DFT results

DFT (r2SCAN) gives a (313̄)-oriented surface of La₆O₈(O₂) in C2/m, no. 12 a surface energy per unit area of 0.87 J m⁻².
an estimate of Ce³⁺'s light (PBEsol ΔSCF and a learned potential's force constants) predicts that Ca₂SiS₄ in P2₁, no. 4 has an estimated ΔE_Stokes(Ce³⁺) of 0.44 eV and an est. emission FWHM per band (Ce³⁺ doublet, 300 K) of 258 meV.
r2SCAN+rVV10 gives Ca5MgCd4O10 in C2/m an atomic volume of 12.8 Å³ per atom.
hybrid DFT (HSE06) predicts that K₄NaCuO₃ in Immm, no. 71 has a calculated smallest direct band-gap energy Eg,dir of 2.95 eV.